Computed values

[r²SCAN+D4] C₁₈H₁₀Cl₂O₂S₂ [P1̄, No. 2], under 4.5 GPa pressure (remark: doubtful: the cell isn't fully relaxed): mean atomic volume = 9.3 Å^3/atom [expt.: C18H10Cl2O2S2 (P-1) at ambient pressure: volume 11.20 Å³/atom (130 K, diffraction)]
[HSE06+D3] Cl₆InSc [C2, No. 5]: mean atomic volume = 27.5 Å^3/atom
[r2SCAN meta-GGA] TaPt2 [Immm]: mean atomic volume = 15.8 Å^3/atom [expt.: TaPt2 (Cmcm): volume 15.90 Å³/atom (diffraction)]
[SevenNet-l3i5 (machine-learned potential)] Cu4Ag3Sn3 [P3m1], -1.5% biaxial strain in the (0001) plane: mean atomic volume = 19.1 Å^3/atom
[CHGNet 0.3.0 (machine-learned potential)] lead manganese tungstate [P2₁/c, No. 14] (remark: not the ground state): mean atomic volume = 13.8 Å^3/atom
[r2SCAN meta-GGA] Ca2IrO4 [I4/mmm]: mean atomic volume = 12.7 Å^3/atom [expt.: Ca2IrO4 (P-62m): volume 11.70 Å³/atom (diffraction)]
[GGA-PBEsol] Cu₃In₃Ni₂Pd₄ [P3m1, No. 156]: mean atomic volume = 14.4 Å^3/atom
[r2SCAN meta-GGA] Co₄GeRu₄Si₃ [Pm, No. 6]: mean atomic volume = 12.1 Å^3/atom
[HSE06 hybrid DFT] AlSiO3 [P-31m], +1% uniaxial strain along [1-100]: mean atomic volume = 10.8 Å^3/atom
[EAM (force field)] Co₂Fe₂Pd₃ [R3m, No. 160]: mean atomic volume = 13.0 Å^3/atom
[GGA-PBEsol] MgCdSe2 [R3m]: mean atomic volume = 27.2 Å^3/atom
[HSE06+D3] HI₂Lu [P6₃/mmc, No. 194], ε_[112̄0] = +1.6%, uniaxial (remark: doubtful: the cell may not be fully relaxed): mean atomic volume = 26.5 Å^3/atom
[GGA-PBEsol] BaCuIO₆ [P3̄1c, No. 163]: mean atomic volume = 14.7 Å^3/atom
[MACE-MPA-0 (machine-learned potential)] CoNi₃Pd [Imm2, No. 44], ε_[001] = +2.4%, uniaxial: mean atomic volume = 12.0 Å^3/atom
[HSE06 hybrid DFT] Al2SiO5 [Cmcm]: mean atomic volume = 9.2 Å^3/atom [expt.: Al2SiO5 (P-1): volume 9.13 Å³/atom (diffraction)]
[r2SCAN meta-GGA] Bi2RuAlO6 [R-3]: mean atomic volume = 11.7 Å^3/atom
[r²SCAN+rVV10] PdRuSi₃V [Pmm2, No. 25]: mean atomic volume = 15.3 Å^3/atom
[vdW-DF-C09] Cl₂FLa [P6₃/mmc, No. 194], -1.6% equibiaxial strain in (0001): mean atomic volume = 22.1 Å^3/atom
[HSE06 hybrid DFT] C₅NbZr₅ [C2/m, No. 12], ε_[001] = +0.75%, uniaxial: mean atomic volume = 13.7 Å^3/atom
[r2SCAN meta-GGA] Co₆GeNi [P6̄m2, No. 187], -1.5% equibiaxial strain in (0001): mean atomic volume = 10.8 Å^3/atom
[r²SCAN+D3(BJ)] S₄Se₂Sn₂Ti [P3̄m1, No. 164]: mean atomic volume = 22.8 Å^3/atom
[GGA-PBEsol] BiCa₄N₂SbZn₂ [P4/mmm, No. 123]: mean atomic volume = 19.9 Å^3/atom
[r²SCAN+SOC] Bi₂Pb₇ [P3̄1m, No. 162]: mean atomic volume = 31.6 Å^3/atom
[r2SCAN meta-GGA] Hf₅N₈Zr₃ [P2/m, No. 10], -2.25% equibiaxial strain in (001): mean atomic volume = 11.4 Å^3/atom
[GGA-PBEsol] pyrite iridium oxide, under 20 GPa pressure: mean atomic volume = 9.1 Å^3/atom [expt.: IrO2 (P42/mnm) at ambient pressure: volume 10.68 Å³/atom (diffraction)]
[PET-MAD-S 1.6 (machine-learned potential)] Ga₂HfMg₂Rh₂Zr [Fmm2, No. 42]: mean atomic volume = 17.3 Å^3/atom
[r2SCAN meta-GGA] Ir₂NbO₈V [Pmmm, No. 47] (remark: doubtful: the cell isn't fully relaxed): mean atomic volume = 10.8 Å^3/atom
[r2SCAN meta-GGA] Pb₄Se₅Sn₂Te [P3m1, No. 156], under 4 GPa pressure: mean atomic volume = 27.6 Å^3/atom
[GGA-PBEsol] AuCu₅Ge₂Mg₈ [C2/m, No. 12], under 8 GPa pressure: mean atomic volume = 14.8 Å^3/atom
[PET-OMAD-S+D3(BJ) (machine-learned potential)] I₆SnSr₂ [R3̄m, No. 166], under 3 GPa pressure: mean atomic volume = 34.7 Å^3/atom
[GGA-PBEsol] CoCs₅O₂S [P4/mmm, No. 123]: mean atomic volume = 34.0 Å^3/atom
[r2SCAN meta-GGA] GaMg₂N₄Sb [Pm, No. 6]: mean atomic volume = 12.9 Å^3/atom